Computed values

Experiment gives unstrained TiAu (orthorhombic Pmma) an ordered moment of 0.15 μB (for Ti, neutron diffraction). TiAu (Pm-3m) (on the lattice of TiFe) was studied in PBE, where its density of electronic states g(E) within roughly 0.2 eV on either side of the Fermi level equals 1.293 states/eV per atom, its avg. Fermi velocity v<sub>F</sub> equals 3.752 10⁵ m/s and its largest on-site spin moment equals 0.000 μB.
Within r²SCAN, CoAuIn2Al2 (R-3m) is found to have a density of electronic states g(E) within roughly 0.2 eV on either side of the Fermi level of 0.490 states/eV per atom.
Within PBE, Ti3Mo (Fm-3m) is found to have a density of electronic states g(E) within roughly 0.2 eV on either side of the Fermi level of 1.736 states/eV per atom, an avg. Fermi velocity v<sub>F</sub> of 3.146 10⁵ m/s, an electron spin polarization in an energy window around E<sub>F</sub> of 11.80 % and a largest on-site spin moment of 0.839 μB.
Within r2SCAN+rVV10, S<sub>3</sub>SeSnTa (P3m1) is found to have a density of electronic states g(E) within roughly 0.2 eV on either side of the Fermi level of 0.322 states/eV per atom.
Sn4PbGe3 (P3m1) was studied in PBE, where its density of electronic states g(E) within roughly 0.2 eV on either side of the Fermi level equals 0.153 states/eV per atom.
CGaSnV (P3m1) (at the lattice parameters of GaVCGe) was studied in PBE, where its density of electronic states g(E) within roughly 0.2 eV on either side of the Fermi level equals 0.637 states/eV per atom and its avg. Fermi velocity v<sub>F</sub> equals 2.705 10⁵ m/s.
PdNiSi (P3m1) (+1.5% uniaxial strain along [1-100]) was studied in r²SCAN (remark: doubtful: it relaxed to a cell whose proportions differ from the given one's by over 8%), where its density of electronic states g(E) within roughly 0.2 eV on either side of the Fermi level equals 0.397 states/eV per atom, its energy relative to the unstrained structure equals 1.169 meV atom⁻¹ and its uniaxial stress (+ tensile, − compressive) equals 1.973 GPa.
Within optB88-vdW, S<sub>2</sub>Se<sub>2</sub>SnW (P2/m) (under 2 GPa pressure) is found to have a density of electronic states g(E) within roughly 0.2 eV on either side of the Fermi level of 0.399 states/eV per atom.
Within PBE, O<sub>4</sub>TiW (Cmmm) (+1.6% strain applied along the [010] axis) is found to have a density of electronic states g(E) within roughly 0.2 eV on either side of the Fermi level of 0.630 states/eV per atom, an energy relative to the unstrained structure of 3.229 meV atom⁻¹ and a uniaxial stress (+ tensile, − compressive) of 5.678 GPa.
When Br2Fe (P-3m1) is measured, the ordered moment is 4.4 μB (CdI2-type, for Fe). CdI2-type Br<sub>2</sub>Fe was studied in LDA, where its density of electronic states g(E) within roughly 0.2 eV on either side of the Fermi level equals 0.864 states/eV per atom, its avg. Fermi velocity v<sub>F</sub> equals 1.278 10⁵ m/s, its electron spin polarization in an energy window around E<sub>F</sub> equals -100 % and its largest on-site spin moment equals 3.530 μB.
Within AM05, SnCdSe2 (P4/mmm) (on the lattice of SnGeSe2) is found to have a density of electronic states g(E) within roughly 0.2 eV on either side of the Fermi level of 0.199 states/eV per atom and an avg. Fermi velocity v<sub>F</sub> of 7.369 10⁵ m/s.
ScZnTlC2 (P-4m2) (at 20 GPa) was studied in PBE (remark: doubtful), where its density of electronic states g(E) within roughly 0.2 eV on either side of the Fermi level equals 0.071 states/eV per atom.
Within LDA, Pt6GaPb (P4/mmm) is found to have a density of electronic states g(E) within roughly 0.2 eV on either side of the Fermi level of 0.512 states/eV per atom.
Within PBE, F<sub>3</sub>N<sub>3</sub>Os<sub>2</sub> (C2) is found to have a density of electronic states g(E) within roughly 0.2 eV on either side of the Fermi level of 0.291 states/eV per atom.
Within LAK, MoN<sub>2</sub>Nb (P3m1) (under 12 GPa pressure) is found to have a density of electronic states g(E) within roughly 0.2 eV on either side of the Fermi level of 0.581 states/eV per atom and an avg. Fermi velocity v<sub>F</sub> of 3.158 10⁵ m/s.
N<sub>2</sub>NbTi (P4/mmm) was studied in r²SCAN, where its density of electronic states g(E) within roughly 0.2 eV on either side of the Fermi level equals 0.469 states/eV per atom.
Experimentally, MgCNi3 (Pm-3m) has a plasma energy of 2.11 eV (polycrystal, 300 K, Drude-Lorentz fit to infrared conductivity). MgCNi3 (Pm-3m) was studied in PBE, where its density of electronic states g(E) within roughly 0.2 eV on either side of the Fermi level equals 0.882 states/eV per atom, its polarization-averaged intraband plasma energy equals 3.277 eV and its direction-averaged ρλ equals 11.57 10⁻¹⁶ Ω m².
Cl<sub>2</sub>MoP<sub>2</sub>Re (Cm) (ε<sub>biax</sub> = -3% in the (100) plane) was studied in LDA, where its density of electronic states g(E) within roughly 0.2 eV on either side of the Fermi level equals 0.483 states/eV per atom.
gamma′-CFe<sub>4</sub> (Pm-3m) (+2.4% strain applied along the [110] axis) was studied in SCAN, where its density of electronic states g(E) within roughly 0.2 eV on either side of the Fermi level equals 0.632 states/eV per atom, its electron spin polarization in an energy window around E<sub>F</sub> equals -59.30 % and its largest on-site spin moment equals 3.102 μB.
Within PBE+D3, CuO (P42/mmc) (+1.2% uniaxial strain along [001]) is found to have a density of electronic states g(E) within roughly 0.2 eV on either side of the Fermi level of 0.562 states/eV per atom and an avg. Fermi velocity v<sub>F</sub> of 2.946 10⁵ m/s.
Si<sub>4</sub>Ti<sub>3</sub>V (Pmmm) (ε<sub>biax</sub> = +1% in the (001) plane, all other strains zero) was studied in r²SCAN, where its density of electronic states g(E) within roughly 0.2 eV on either side of the Fermi level equals 0.600 states/eV per atom, its energy relative to the unstrained structure equals 2.554 meV atom⁻¹ and its direction-averaged in-plane stress σ<sub>ip</sub> (positive for tension) equals 2.821 GPa.
Within RPBE, AlCu<sub>2</sub>Ni (Fm-3m) is found to have a density of electronic states g(E) within roughly 0.2 eV on either side of the Fermi level of 0.409 states/eV per atom and an avg. Fermi velocity v<sub>F</sub> of 7.935 10⁵ m/s.
Cl<sub>3</sub>PSc<sub>2</sub> (P4/mmm) was studied in r²SCAN, where its density of electronic states g(E) within roughly 0.2 eV on either side of the Fermi level equals 0.280 states/eV per atom.
Within LDA, AgPtSbSn (Pmn2<sub>1</sub>) is found to have a density of electronic states g(E) within roughly 0.2 eV on either side of the Fermi level of 0.481 states/eV per atom.